orthorhombic Ga1 O6 Sb1 Sn1 (space group #30) was studied in DFT-r2SCAN, where its density ρ equals 6.82 g cm⁻³, its formation energy with respect to competing phases equals 21 meV per atom and its cohesive energy (E_coh) equals 4.66 eV/atom.
Within r2SCAN+rVV10, triclinic I1 Mg8 Mo1 Sb15 Sn7 (space group #1) is found to have a ΔHf of -0.11 eV/atom.
ZrTa2AlC2 (space group P63/mmc) was studied in DFT-r2SCAN, where its bulk modulus K equals 209 GPa.
Within DFT-r2SCAN, pyrite-type lead(IV) oxide is found to have a rigidity modulus of 65 GPa and a Young's modulus (Y) of 172 GPa.
Within DFT-r2SCAN, tetragonal FeNi5Rh2 intermetallic (space group #139) is found to have a rigidity modulus of 102 GPa and a Young's modulus (Y) of 265 GPa.
Within G₀W₀@r2SCAN, triclinic Na3 O1 Sb1 (space group #2) (start: r²SCAN) is found to have a lowest direct Eg^QP (G0W0 from r2SCAN) of 1.56 eV and a minimum direct gap minus fundamental gap from G0W0 on top of r2SCAN of 0.02 eV.
Within HSE06 (on a learned potential's structures, which DFT didn't relax again where its forces were small, with any size correction from that potential's own relaxations, and in HSE06's lattice), cubic BaTa2O6 (barium metatantalate) (space group #225) (ion: Cu, by: interstitial, directions: 1) is found to have a HSE06 migration barrier of interstitial Cu along the lowest-energy path of 4.45 eV.
A neutral vacant Pd site in orthorhombic Pd5Pb3 intermetallic (space group #51) was studied in DFT-r2SCAN, where its ΔM_tot per vacancy equals 0.00 Bohr magnetons.
Within DFT-r2SCAN, a (010)-oriented surface of monoclinic cesium lithium magnesium germanide (Cs13LiMgGe16) (space group #14) (remark: perhaps lowered by a distortion) is found to have a surface formation energy of 0.23 J m-2.
The (010) surface of Ca2Re2O7 (space group Cmc21) was studied in DFT-r2SCAN, where its surface formation energy equals 0.66 J m-2.
monoclinic Ge1 S4 Se1 Zr2 (space group #11) was studied in DFT-HSE06, where its calculated direct band gap equals 1.14 eV and its calculated band gap including spin-orbit coupling equals 1.13 eV.
A neutral vacant S site in trigonal nickel hafnium sulfide (NiHfS2) (space group #156) (under sulfur-rich conditions) was studied in DFT-r2SCAN, where its formation energy equals 3.46 eV.
Within DFT-r2SCAN, olivine-type Mg2GeS4(100) surface (against: water) is found to have a semilocal ionisation potential IP = E_vac − EV of 7.20 eV and a semi-local DFT electron affinity (EA) of 4.42 eV.
chalcopyrite MgSnAs2 was studied in HSE06+D3, where its calculated direct band gap equals 1.47 eV, its density ρ equals 4.60 g cm⁻³ and its formation energy with respect to competing phases equals 19 meV per atom.
Within r2SCANh, orthorhombic Ca6 Cu5 Mg1 P5 Pb1 (space group #38) (NM calculation) is found to have a density ρ of 4.35 g cm⁻³.
Within DFT-HSE06, rhombohedral barium chromium thorium fluoride (Ba8Cr7ThF48) (space group #148) is found to have a density ρ of 4.63 g cm⁻³ and a formation energy with respect to competing phases of 23 meV per atom.
monoclinic lead vanadium oxide (Pb3V2O9) (space group #11) was studied in r2SCAN+U, where its rigidity modulus equals 23 GPa and its Young's modulus (Y) equals 61 GPa.
Within DFT (LDA), Cu24Al7Sb (space group Pm-3m) is found to have an average volume per atom of 11.8 Å³/atom.
Within DFT-r2SCAN, trigonal neodymium protactinium oxide (NdPa2O6) (space group #164) is found to have a density ρ of 9.41 g cm⁻³, a formation energy with respect to competing phases of -2 meV per atom and a DOS(EF) of 0.26 per eV per atom.
tetragonal B2 Co1 Ge1 Mn4(001) surface (space group #140) (slab: large) was studied in RPBE, where its energy of adsorption of COOH (GGA-RPBE) equals -1.17 eV, its energy of adsorption of HCOO (GGA-RPBE) equals -2.00 eV and its ΔE_COOH* − ΔE_HCOO* calculated with RPBE equals 0.83 eV.
Within DFT-r2SCAN, Ba4Sr3IClF12 (space group P-6) is found to have a bulk modulus K of 54 GPa.
triclinic Ca16 Hf15 O48 Te1 (space group #1) was studied in DFT-r2SCAN, where its depth of the in-gap state of the self-trapped hole equals 2.17 eV and its EST(h⁺) equals 0.82 eV.
Within r2SCAN+rVV10, tetragonal F2 Se1 Zn2 (space group #115) is found to have a ΔHf of -1.60 eV/atom.
Within DFT-r2SCAN, Sr2GeO4 (space group I4/mmm) is found to have a ΔHf of -2.67 eV/atom.
dimorphite (tetraarsenic trisulfide) (element: As) was studied in r2SCAN-L, where its mean shielding of ⁷⁵As equals 971 ppm.
Within DFT-r2SCAN, a neutral vacant C site in Nb4AlC3 MAX phase is found to have a ΔM_tot per vacancy of 0.00 Bohr magnetons.
monoclinic Ru1 S1 Te1(100) surface (space group #14) was studied in r2SCAN+rVV10, where its surface formation energy equals 0.96 J m-2.
monoclinic barium cerium titanium nitride (BaCeTiN3) (space group #14) was studied in DFT-r2SCAN, where its bulk modulus K equals 90 GPa.
rhombohedral AgBiS2 (silver bismuth disulfide) (space group #166) was studied in DD-RSH-CAM with spin-orbit coupling, where its calculated E_gap equals 0.66 eV. Measurements on AgBiS2 (alloy, Fm-3m) find a band gap of 0.98 eV (295 K, UV-Vis-NIR absorption).
rhombohedral Ga3 Ge3 H1 Li1 Na3 O13 (space group #161) was studied in derived from HSE06, and from the study of self-trapping (r2SCAN, with the carrier's self-interaction removed), with any spin-orbit correction, where its calculated energy gap, corrected for any spin-orbit coupling, minus the depth of the self-trapped hole (STH) state measured from the VBM equals 2.00 eV.
Within r2SCAN+rVV10, monoclinic mercury zinc selenide (Hg2ZnSe3) (space group #9) is found to have a density ρ of 7.33 g cm⁻³, a formation energy with respect to competing phases of 23 meV per atom and a cohesive energy (E_coh) of 2.30 eV/atom.
BaVO3Br (space group Pnma) was studied in DFT-r2SCAN, where its calculated E_gap equals 2.14 eV.